Computed values

compound & space group & system & functional & result & measured \\
\hline
B$_4$N$_4$NiPd$_3$Sr$_4$ & Pccm, no. 49 & - & r²SCAN & K$_0$ 112 GPa & - \\
As$_2$Mg$_2$Sr & P6$_3$/mmc, no. 194 & - & r²SCAN & mass density 3.77 g cm⁻³; energy relative to the most stable decomposition products 37 meV/atom; crystal binding energy relative to isolated atoms 3.31 eV/atom & - \\
PdSe$_2$ & C2/c, no. 15 & - & r2SCAN+rVV10 & G-modulus 33 GPa; tensile modulus 84 GPa & - \\
In$_{20}$Nb$_7$Zr & Amm2, no. 38 & - & r²SCAN & net magnetic moment μ 0.00 μB/atom & - \\
GeO$_6$Pa$_2$ & P2$_1$/m, no. 11 & - & r2SCAN+rVV10 & E$_f$ -3.26 eV/atom & - \\
Al$_3$Ga$_5$GeO$_{14}$ & Cm, no. 8 & - & r²SCAN & G-modulus 93 GPa; tensile modulus 239 GPa & - \\
In$_{13}$CmSe$_{21}$ & P1, no. 1 & - & r2SCAN+rVV10 & volume 26.7 Å3/atom & - \\
Bi2CuO4 & P4/ncc & (001) surface & r²SCAN & valence band maximum below the vacuum level 4.92 eV & - \\
Ag$_3$LiSe$_2$ & Pn$\bar{3}$m, no. 224 & - & r2SCAN+rVV10 & mass density 6.52 g cm⁻³; energy relative to the most stable decomposition products 60 meV/atom; crystal binding energy relative to isolated atoms 3.14 eV/atom; density of states at the Fermi level 0.01 per eV per atom & - \\
BiPb$_2$Te$_4$ & R$\bar{3}$m, no. 166 & (0001)-oriented surface & r2SCAN+rVV10 & surface energy per unit area 0.22 J m⁻² & - \\
Ba2W3S8 & P321 & - & r2SCAN+rVV10 & E$_f$ -1.27 eV/atom & - \\
NH4TlGe2Cl6 & P21, No. 4 & - & r2SCAN+rVV10 & mass density 3.35 g cm⁻³; crystal binding energy relative to isolated atoms 3.22 eV/atom & - \\
antifluorite K2O & Fm-3m & N on O's site & r²SCAN & width of the acceptor-related luminescence band at room temperature 0.45 eV; HR factor of the defect 18.2 & - \\
8H-SZn & P6$_3$mc, no. 186 & - & HSE & calculated VBM–CBM gap 3.39 eV & band gap = 3.83 eV (8H) \\
GeO$_6$Sr$_2$V & I4/mmm, no. 139 & - & r2SCAN+U & mass density 5.81 g cm⁻³; energy relative to the most stable decomposition products 47 meV/atom & - \\
enargite-type Cu$_3$PS$_4$ & - & - & HSE & calculated VBM–CBM gap 2.24 eV & - \\
C$_5$Hf$_8$N$_{18}$Na$_2$ & R$\bar{3}$m, no. 166 & - & HSE & calculated VBM–CBM gap 3.57 eV & - \\
Al$_3$Cu$_2$PS$_5$Zn & P$\bar{4}$, no. 81 & - & HSEsol & volume 18.7 Å3/atom & - \\
CaTb3Y12N16 & Im-3m & pH: 7 & a Pourbaix diagram (r2SCAN, with tabulated energies of ions and oxides) & ΔG$_{pbx}$ (pH 7, 0 V) 1.83 eV/atom; fraction of non-O, non-H atoms dissolved or released as gas at pH 7 and 0 V 100 %; volume of O-bearing solid corrosion products normalized to the volume of material consumed (pH 7, 0 V) 0.0 & - \\
Al7Sb5Te3 & R3m & - & r2SCAN+rVV10 & K$_0$ 47 GPa & - \\
Al$_3$N$_4$Sc & Pmn2$_1$, no. 31 & point defect $\mathrm{F_{N}}$ & the study of a defect (r2SCAN, against HSE06's band edges) & defect formation enthalpy at mid-gap E$_F$ under the growth conditions most favourable to the defect 1.21 eV & - \\
Ge$_{12}$O$_{48}$PbSi$_{11}$ & C2, no. 5 & - & r²SCAN & mass density 3.75 g cm⁻³; energy relative to the most stable decomposition products 69 meV/atom; crystal binding energy relative to isolated atoms 5.52 eV/atom & - \\
BaPdSe & Cmcm, no. 63 & - & r2SCANh & volume 27.8 Å3/atom & - \\
AuCa$_2$Cu$_6$O$_{24}$Pt$_7$ & P$\bar{1}$, no. 2 & - & HSE & largest local moment 0.73 μ_B; magnetisation μ$_{0M}$ 0.00 T & - \\
CuO$_5$Si$_2$ & P2$_1$/c, no. 14 & - & r2SCAN+U+rVV10 & largest local moment 0.73 μ_B; magnetisation μ$_{0M}$ 0.00 T; magnetic energy difference ΔE = E$_{other}$ − E$_{FM}$ (lowest-energy other order) -11 meV per magnetic atom & - \\
Al$_3$F$_{11}$H$_4$Rb$_6$ & Pmmm, no. 47 & - & HSE & calculated direct band gap 4.84 eV; calculated band gap with SOC 4.84 eV & - \\
Gd$_2$O$_6$Rb$_3$Sc & C2/m, no. 12 & - & HSE & calculated direct band gap 4.94 eV; calculated band gap with SOC 4.87 eV & - \\
wurtzite BP & P63mc & - & HSE06 with spin-orbit coupling & calculated VBM–CBM gap 1.69 eV & BP (F-43m): band gap = 2.0 eV (300 K) \\
C$_2$LaN$_3$Zr$_4$ & R$\bar{3}$m, no. 166 & - & GGA-PBEsol & mass density 7.21 g cm⁻³; energy relative to the most stable decomposition products 17 meV/atom; density of states at the Fermi level 0.23 per eV per atom & - \\
RbHf7N8 & R-3m & - & r²SCAN & largest {hkl} Wulff area fraction 79 %; equilibrium crystal shape (ECS) sphericity Ψ 0.50 & - \\
layered perovskite F$_4$MgRb$_2$ & - & - & r2SCAN+rVV10 & G-modulus 23 GPa; tensile modulus 60 GPa & - \\
SrLaZnTaO6 & P21 & - & a hybrid's calculation of manganese's light (HSE06 ΔSCF on r2SCAN+U's structure, scaled to measurement) & Mn²⁺ emission energy 1.6 eV & - \\